Simulation summary

HSE03 run on Cu₂Te₂S (space group C2/m), +3% (001) biaxial strain finished: V/N = 23.4 Å^3/atom
HSE06+D3(BJ) run on tantalum diselenide (space group P6̄m2) finished: V/N = 20.4 Å^3/atom; vs measured: TaSe2 (P63/mmc): volume = 21.58 Å³/atom (diffraction)
r2SCAN+rVV10 run on LaCo2SiGe (space group I4mm) finished: formation energy = -0.60 eV/atom
hybrid DFT (HSE06) run on ZnCN2 (space group I-42d), at 4 GPa finished: V/N = 12.6 Å^3/atom; vs measured: ZnCN2 (I-42d) at ambient pressure: volume = 13.16 Å³/atom (293 K, diffraction)